When a Bi dopant on a Sn site in ordered Sn0.25Si0.75 in P2_1/m, #11 (1 out of 8) is calculated with r2SCAN, the a-axis lattice constant is 6.656 Å, the b is 3.969 Å, the lattice parameter c is 7.083 Å, the average distance from the dopant site to its 4 nearest neighbors is 2.729 Å and the change in average atomic volume is 0.706 %. We ran PBE on R8 germanium in R-3, #148 and found that its a-axis lattice constant is 10.01 Å and its lattice parameter c is 5.981 Å. When a Mo dopant on a Re site in hexagonal rhenium diboride (12.5% Mo doping) is calculated with r2SCAN, the a-axis lattice constant is 2.905 Å, the lattice parameter c is 7.511 Å, the average distance from the dopant site to its 8 nearest neighbors is 2.264 Å and the change in average atomic volume is 0.393 %. We ran PBE on a W dopant on a Ti site in intermetallic TiCo2Be in Fm-3m, #225 (25% W doping) and found that its a-axis lattice constant is 5.605 Å, its average distance from the dopant site to its 8 nearest neighbors is 2.429 Å and its change in average atomic volume is 1.235 %. When ordered NaBr0.25Cl0.75 in Pm-3m, #221 is calculated with PBEsol, the a-axis lattice constant is 5.683 Å. When Sb substituting for Si (next to 2 Mo, 6 Si, 3 Ti and 1 W) in Ti2WMoSi4 in Pmm2 (6.25% Sb) is calculated with r2SCAN, the a-axis lattice constant is 3.151 Å, the b is 7.759 Å, the lattice parameter c is 4.894 Å, the average distance from the dopant site to its 12 nearest neighbors is 2.874 Å and the change in average atomic volume is 2.216 %. We ran LDA on intermetallic IrPt in R-3m, #166 and found that its a-axis lattice constant is 2.741 Å and its lattice parameter c is 13.28 Å. When Al substituting for Cd in CdCr2S4 in I41/amd (1 in 4) is calculated with PBE, the a-axis lattice constant is 7.241 Å, the lattice parameter c is 10.24 Å, the average distance from the dopant site to its 4 nearest neighbors is 2.322 Å and the change in average atomic volume is -2.199 %. When Mg2GeSiN4 in P21 is calculated with r2SCAN, the a-axis lattice constant is 5.387 Å, the b is 5.067 Å, the lattice parameter c is 6.535 Å, the theoretical density is 3.823 g/cm3, the mean nearest-neighbor separation is 1.849 Å and the conventional unit cell angle β is 90.12 deg. We ran PBE+D3(BJ) on a P dopant on a S site (site 1 of 3) in ordered WS1.5Se0.5 in P3m1, #156 (16.7% P doping) and found that its a-axis lattice constant is 3.183 Å, its lattice parameter c is 12.20 Å, its average distance from the dopant site to its 3 nearest neighbors is 2.423 Å and its change in average atomic volume is -0.638 %. When Zr3CN in R-3, #148 is calculated with PBEsol, the a-axis lattice constant is 5.652 Å, the lattice parameter c is 15.80 Å, the theoretical density is 6.834 g/cm3, the mean nearest-neighbor separation is 2.267 Å and the minimum atomic pair distance r_min is 2.265 Å. We ran r2SCAN on cadmium chromium selenide spinel and found that its a-axis lattice constant is 10.81 Å. As measured, it has a = 10.745 Å (spinel). When alpha-cadmium orthotellurate is calculated with PBEsol, the a-axis lattice constant is 5.516 Å, the b is 5.664 Å, the lattice parameter c is 9.771 Å and the conventional unit cell angle β is 124.3 deg. As measured, it has a = 5.499, b = 5.639 Å (X-ray diffraction, on the paper's own axes). When a Si dopant on an In site in InGaAl2O6 (indium gallium aluminum oxide) in Cm, #8 (1 out of 4) is calculated with PBEsol, the a-axis lattice constant is 12.28 Å, the b is 3.040 Å, the lattice parameter c is 5.838 Å, the average distance from the dopant site to its 6 nearest neighbors is 1.833 Å and the change in average atomic volume is -2.367 %. We ran r2SCAN on Ge3SiO8 in C2/m and found that its a-axis lattice constant is 8.684 Å, its b is 5.643 Å and its lattice parameter c is 4.363 Å. When TiSnSe4 in P3m1 is calculated with PBE+D3(BJ), the a-axis lattice constant is 3.672 Å and the lattice parameter c is 12.03 Å.